DFT results

Formula & Symmetry & System & Theory & Electron affinity [eV] & lab value \\
\hline
alpha-GeSe & Pnma & sheet, 2 layers & DFT (LDA) & 3.82 & GeSe (Pnma): electron affinity = 4.27 eV (ionisation energy less the band gap) \\